orthorhombic HfTiCu in Cmcm, #63 was studied in GGA-PBE, where its calculated density equals 9.38 g/cm3, its E$_{compound}$ − E$_{competing}$ phases equals 70 meV/atom, its cohesive energy equals 5.15 eV per atom and its D(E$_{F}$) equals 1.31 per eV per atom.

ScRh2Sb in I4/mmm was studied in r²SCAN, where its total magnetic moment per atom equals 0.00 μB per atom.

CsCrO2 in Pnma, #62 was studied in r²SCAN, where its total magnetic moment per atom equals 0.75 μB per atom.

Within an optimally tuned hybrid (PBE-based, with a spin-orbit correction), monoclinic KSc$_{2}$InTe$_{4}$ in C2/m, #12 is found to have an offset of the lowest direct gap above the band gap, calculated with the optimally tuned hybrid of 0.05 eV.

Within r²SCAN, trigonal Ca$_{2}$MnS$_{3}$ in P$\bar{3}$m1, #164 is found to have a calculated density of 3.03 g/cm3 and a cohesive energy of 4.67 eV per atom.

Within a Pourbaix diagram (r²SCAN, with tabulated energies of ions and oxides), tetragonal U$_{3}$BC$_{3}$ in P4/nmm, #129 (pH: 7) is found to have a ΔG$_{pbx}$ (pH 7, 0 V) of 2.78 eV per atom, a mole fraction of constituent elements other than O and H leached or evolved as gas at 0 V, pH 7 of 57 % and a V(O-containing solid products)/V(parent) at pH 7, E = 0 V of 1.3.

As measured, Fe2O3 (corundum, R-3c) has a smallest direct gap of 2.58 eV (photoelectrochemical spectral response). Within r²SCAN+U, monoclinic Fe$_{2}$O$_{3}$ in C2, #5 is found to have a calculated direct gap E$_{g}$^dir of 2.17 eV.

orthorhombic Zr$_{2}$ZnGa$_{7}$ in Immm, #71 was studied in GGA-PBE, where its heat of formation equals -0.37 eV per atom.

Within r²SCAN, CoIrBe2 in Fm-3m is found to have a calculated density of 11.15 g/cm3, an E$_{compound}$ − E$_{competing}$ phases of 40 meV/atom, a cohesive energy of 5.28 eV per atom and a D(E$_{F}$) of 0.26 per eV per atom.

Within r²SCAN, orthorhombic NiGeSe in Pca2$_{1}$, #29 is found to have a heat of formation of -0.30 eV per atom.

Within HSE, vaterite-type YBO$_{3}$ in C2/c, #15 is found to have a calculated energy gap of 7.19 eV.

Within r²SCAN+rVV10, orthorhombic BOF in Pnma, #62 is found to have a total magnetic moment per atom of 0.00 μB per atom.

cubic Au$_{3}$TaSe$_{4}$ in P$\bar{4}$3m, #215 was studied in r²SCAN+rVV10, where its volume per atom equals 27.2 Å^3/atom.

PdCrO4 in Cmcm was studied in r²SCAN+rVV10, where its rigidity modulus equals 16 GPa and its Young's modulus E equals 43 GPa.

Within r²SCAN, tetragonal TaVC$_{2}$ in I4$_{1}$/amd, #141 is found to have a calculated energy gap of 0.00 eV.

monoclinic Nb$_{3}$V$_{3}$O$_{13}$ in Cm, #8 was studied in r²SCAN, where its calculated energy gap equals 0.00 eV.

Within the Bethe-Salpeter equation (on r²SCAN's bands), cubic Tl(PF$_{6}$)Ar$_{2}$ in Fm$\bar{3}$m, #225 (gap: HSE06) is found to have a BSE binding energy of the lowest singlet exciton of 2.162 eV and a ΔE$_{ST}$ of 2104.3 meV.

orthorhombic Cu$_{2}$ZnCl$_{4}$ in Pmn2$_{1}$, #31 was studied in r²SCAN, where its volume per atom equals 21.7 Å^3/atom.

When KGaCl4 (P21/c) is measured, the volume is 29.23 Å³/atom (297 K, diffraction). Within r²SCAN+rVV10, tetragonal KGaCl$_{4}$ in I$\bar{4}$, #82 is found to have a volume per atom of 27.2 Å^3/atom.

Within r²SCAN, rhombohedral Sc$_{3}$Hg$_{4}$C in R$\bar{3}$m, #166 is found to have a heat of formation of -0.44 eV per atom.

monoclinic Ba$_{5}$SnSbI$_{3}$ in Cm, #8 was studied in r²SCAN+rVV10, where its heat of formation equals -1.53 eV per atom.

monoclinic K$_{3}$Ac$_{2}$Te$_{4}$I in Cm, #8 was studied in r²SCAN+rVV10, where its calculated density equals 4.47 g/cm3, its E$_{compound}$ − E$_{competing}$ phases equals 69 meV/atom, its cohesive energy equals 3.87 eV per atom and its D(E$_{F}$) equals 0.00 per eV per atom.

tetragonal MgMn$_{4}$Se$_{5}$ in I$\bar{4}$, #82 was studied in HSE, where its heat of formation equals -1.14 eV per atom.

ZnAlS2Br in P3m1 was studied in r²SCAN+rVV10, where its heat of formation equals -1.02 eV per atom.

Within r²SCAN+U, orthorhombic RbCr(CO$_{3}$)(OH)$_{2}$ in Cmcm, #63 is found to have a volume per atom of 11.7 Å^3/atom.

Within HSE, potassium dawsonite (KAl(CO$_{3}$)(OH)$_{2}$) is found to have a calculated energy gap of 7.02 eV.

triclinic AgCuBr$_{4}$ in P$\bar{1}$, #2 was studied in r²SCAN+rVV10, where its calculated density equals 5.27 g/cm3, its E$_{compound}$ − E$_{competing}$ phases equals 28 meV/atom and its cohesive energy equals 2.54 eV per atom.

Within r²SCAN, tetragonal NbVCo$_{4}$Zn$_{2}$ in P4/mmm, #123 is found to have a maximum magnetic moment on an individual atom of 1.36 μ_B, a μ$_{0M}$ of 0.00 T and an abs((N_↑ − N_↓)/(N_↑ + N_↓)) at E$_{F}$ of 0.0 %.

Within GGA-PBE, tetragonal Li$_{2}$BaTe$_{2}$ in I4/mmm, #139 is found to have a total magnetic moment per atom of 0.00 μB per atom.

RbGeTaS5 in P-1 was studied in r²SCAN+rVV10, where its total magnetic moment per atom equals 0.00 μB per atom.

Within r²SCAN, Cs2CeCl6 in P-3m1 is found to have a calculated energy gap of 1.86 eV.

cubic CdCo$_{2}$O$_{4}$ in Fd$\bar{3}$m, #227 was studied in r²SCAN+U, where its volume per atom equals 10.4 Å^3/atom.